Simulation summary

With v2-sregTM, we obtain for Sc₃IrRh₂Ga₃ (P6̄2m, hexagonal) a theoretical band gap of 0.00 eV.

Calculations on PtPd₂Mg (P4/mmm, tetragonal) with HSE06 yield a theoretical band gap of 0.00 eV.

With MN12-SX, we obtain for Cd5STe4 (R3m) (+1.6% uniaxial strain along [1-100]) a theoretical band gap of 1.01 eV.

With CAM-B3LYP, we obtain for PtSnSe (Pca2₁, orthorhombic) a theoretical band gap of 2.84 eV.

Calculations on HfTaWMo (Pm, monoclinic) (on the lattice of TiTaWMo) with TM yield a theoretical band gap of 0.00 eV.

With r2SCAN, we obtain for CaGeSeO₆ (P312, trigonal) a theoretical band gap of 3.59 eV.

Calculations on Ga2AlAs3 (P3m1) with CAM-B3LYP yield a theoretical band gap of 4.02 eV.

With PBEsol, we obtain for AuPt₂ (P3̄m1, trigonal) a theoretical band gap of 0.00 eV.

With HSE06, we obtain for 2H-WTe₂ (+1.6% biaxial strain in the (0001) plane) a theoretical band gap of 1.07 eV. Measurements on WTe2 (Pmn21) find a band gap of 0.07 eV (nanostructure, 1 layer, micro-focus laser ARPES at 30-40 K).

With HSE06, we obtain for La3AuS6 (P-1) (-3.6% biaxial strain in the (001) plane) a theoretical band gap of 1.34 eV.

With AM05, we obtain for Cd₃BiClI₂ (Pm, monoclinic) a theoretical band gap of 0.22 eV.

With PBEsol+D3(BJ), we obtain for CdSiS3 (R-3) a theoretical band gap of 1.19 eV.

Calculations on Fe₇Pt (Im3̄m, cubic) with HSE06 yield a theoretical band gap of 0.00 eV.

With PBEsol, we obtain for K2SrPb2Se4 (C2/m) a theoretical band gap of 1.02 eV.

With MS-PBEl, we obtain for ZnSnBi₂ (I4̄2d, tetragonal) (+0.75% uniaxial strain along [001]) a theoretical band gap of 0.00 eV.

With HSE06, we obtain for Ba3CaS4 (Cmmm) a theoretical band gap of 3.08 eV.